1. hexagonal BN, (0001)-plane biaxial strain: -4.5%: GW (G0W0@PBE) calculated smallest direct gap 5.622 eV [expt.: BN (hexagonal layered, P63/mmc): smallest direct gap 6.36 eV (film, 300 K, photocurrent excitation spectroscopy)]
2. Li₇TaO₆ (lithium tantalum oxide) (space group R3), under uniaxial strain of -1.5% in the [1-100] direction: HSE06@PBE calculated smallest direct gap 6.631 eV
3. Pb2ZrTiO6 (space group P4/mmm), on the lattice of Ba2ZrTiO6: PBEsol calculated smallest direct gap 2.171 eV
4. LiGaO₂ (lithium gallium oxide) (space group P4/mmm): HSE06@PBE calculated smallest direct gap 2.416 eV [expt.: LiGaO2 (orthorhombic, Pna21): band gap 5.6 eV]
5. Sn₂SiGeO₈ (space group Pm): HSE06@PBE calculated smallest direct gap 2.961 eV
6. β-Al₂Ca₃N₄: HSE06@PBE calculated smallest direct gap 3.996 eV
7. AuNaClI (space group Pmm2), with the lattice vectors of AgAuClI: PBE+D3(BJ) calculated smallest direct gap 0.924 eV
8. KCl (potassium chloride): GW (G0W0@PBE) calculated smallest direct gap 8.114 eV [expt.: optical gap 7.8 eV (lowest absorption peak)]
9. Ca₂K₂AsSb (space group P4mm): PBEsol calculated smallest direct gap 1.520 eV
10. LiHTa₂O₆ (space group R3), pressurized to 1.5 GPa: PBEsol calculated smallest direct gap 3.652 eV
11. ordered Sn₀.₅Si₀.₅O₂ (space group Cmmm), +1.6% [100] uniaxial strain, lateral dimensions fixed: PBE0@PBE calculated smallest direct gap 4.515 eV
12. SnHf₂GeO₈ (space group Cmmm): HSE06@PBE calculated smallest direct gap 3.799 eV
13. Cu₂InGaO₄ (copper indium gallium oxide) (space group P-3m1): PBEsol calculated smallest direct gap 0.975 eV
14. Ta₃VO₁₀ (tantalum vanadium oxide) (space group Pm): HSE06 calculated smallest direct gap 2.574 eV
15. Ge₂ZrSnO₆ (space group R3m): PBEsol calculated smallest direct gap 2.647 eV
16. Ge7Si3 (space group R3m), -3% biaxial strain in the (0001) plane: PBEsol (remark: doubtful: the gap is so narrow that the bands may be crossed or inverted) calculated smallest direct gap 0.505 eV
17. Mg2CdZn3O6 (space group Pmmm): PBE0@PBE calculated smallest direct gap 3.757 eV
18. Ba₂YInSe₅ (barium yttrium indium selenide) (space group Cmc2₁), (001)-plane biaxial strain: -0.5%: GLLB-SC calculated smallest direct gap 2.404 eV [expt.: unstrained Ba2YInSe5 (Cmc21): band gap 2.31 eV (powder, diffuse reflectance)]
19. chalcopyrite MgSiN₂, (001) biaxial strain, ε_∥ = +2.25%, ε_⊥ = 0: PBE calculated smallest direct gap 3.680 eV [expt.: MgSiN2 (Pna21): smallest direct gap 6.35 eV (film, optical transmittance)]
20. wurtzite AlN (space group P63mc), +2% biaxial strain in the (0001) plane, other dimensions held: GW (G0W0@LDA) calculated smallest direct gap 5.159 eV [expt.: unstrained AlN (2H, P63mc): band gap 6.2 eV (300 K)]
21. ordered Si₀.₇₅Sn₀.₂₅ (space group P-4m2), (001)-plane biaxial strain: +1.6%: GW (G0W0@PBE) calculated smallest direct gap 0.859 eV
22. alpha-MgSO₄: r2SCAN0 calculated smallest direct gap 9.008 eV
23. ordered Ga₀.₅Al₀.₅N (space group P3m1), sheared by +2.25% between the [11-20] and [1-100] axes: PBE0@PBE calculated smallest direct gap 4.982 eV
24. NbVO₅ (niobium vanadium oxide) (space group Cm): HSEsol calculated smallest direct gap 3.384 eV
25. CsAuSe (cesium gold selenide) (space group Cmcm), (001) biaxial strain, ε_∥ = +2.25%, ε_⊥ = 0: r2SCAN calculated smallest direct gap 2.239 eV
26. ScYAl₄N₆ (scandium yttrium aluminum nitride) (space group Cm): PBE0 calculated smallest direct gap 4.769 eV
27. Pb₂HfTiO₆ (lead hafnium titanium oxide) (space group Pmm2): PBE calculated smallest direct gap 2.469 eV
28. LiKH₂O₂ (space group C2): HSE06 calculated smallest direct gap 5.148 eV
29. H (space group Cmmm): rev-vdW-DF2 calculated smallest direct gap 8.680 eV [expt.: H2 (solid, P63/mmc): optical gap 10.9 eV (electronic excitation threshold at zero pressure)]
30. HfO₂ (hafnium oxide) (space group P3₁21): HSEsol calculated smallest direct gap 6.134 eV [expt.: HfO2 (monoclinic, P21/c): smallest direct gap 5.61 eV (powder, 300 K, diffuse reflectance)]
31. ordered Cd₀.₂₅Zn₀.₇₅O (space group P3m1): PBE calculated smallest direct gap 0.179 eV [expt.: Cd0.25Zn0.75O (alloy, P63mc): band gap 2.46 eV (film, near-band-edge luminescence)]
32. K₅AgTe₃ (potassium silver telluride) (space group P-62m): HSE06@PBE calculated smallest direct gap 1.894 eV